## Y6AgS4 (yttrium silver sulfide) (space group C2/m)
r2SCAN results
volume per atom: 23 Å³/atom

## Ba3Sc2TiO8 (space group P4/mmm), no spin
r2SCAN results
volume per atom: 15 Å³/atom

## Sr2NbMoO6 (strontium niobium molybdenum oxide) (space group C2/m), non-spin-polarized
r2SCAN+rVV10 results
volume per atom: 13 Å³/atom

## intermetallic Sc31ZrAg32 (space group Im-3m)
PBEsol results
volume per atom: 19 Å³/atom

## In2TeS4 (space group Pnna)
r2SCAN+rVV10 results
volume per atom: 31 Å³/atom

## intermetallic Th2Cu2In (space group Cmmm)
PBEsol results
volume per atom: 22 Å³/atom

## TaFe3Sr3Si2O14 (space group P321)
r2SCAN results
volume per atom: 13 Å³/atom

## NbWS4 (space group Pmmn)
r2SCAN+D4 results
volume per atom: 19 Å³/atom

## Ti3C2As (space group P63/mmc)
r2SCAN results
volume per atom: 12 Å³/atom

## beta-gallium(III) oxide
r2SCAN results
volume per atom: 10 Å³/atom
expt.: volume 10.44 Å³/atom (273 K, diffraction)

## intermetallic CaZn3 (space group Cmcm)
r2SCAN results
volume per atom: 19 Å³/atom

## 1T-chromium ditelluride
r2SCAN+U+rVV10 results
volume per atom: 26 Å³/atom

## TiV3O9 (titanium vanadium oxide) (space group Cc)
r2SCAN+U results
volume per atom: 15 Å³/atom

## ScGa3Nb12O36 (space group Cm)
r2SCANh results
volume per atom: 12 Å³/atom

## RbLiZn2O3 (rubidium lithium zinc oxide) (space group P42/mnm)
r2SCAN results
volume per atom: 13 Å³/atom
expt.: volume 13.08 Å³/atom (diffraction)

## CuZr2S4 (space group Fd-3m)
r2SCAN+rVV10 results
volume per atom: 20 Å³/atom

## ZrSnTe4 (space group Cmc21)
HSE06+D3 results
volume per atom: 29 Å³/atom

## GaSbO2 (space group P63/mmc)
r2SCAN results
volume per atom: 14 Å³/atom

## Ni8Ge (space group I4/mmm)
r2SCAN results
volume per atom: 11 Å³/atom

## Ru5MgSr18Na6O36 (space group P-3)
r2SCAN results
volume per atom: 14 Å³/atom

## YCrTeO6 (space group P-31c)
HSE06 results
volume per atom: 12 Å³/atom

## Ca3Al2As4 (calcium aluminum arsenide) (space group C2/c)
r2SCAN+rVV10 results
volume per atom: 24 Å³/atom

## Sc2Ir2O7 (scandium iridium oxide) (space group Fd-3m)
r2SCAN results
volume per atom: 11 Å³/atom

## rock-salt LaAs (space group Fm-3m)
r2SCAN+rVV10 results
volume per atom: 29 Å³/atom
expt.: volume 29.09 Å³/atom (diffraction)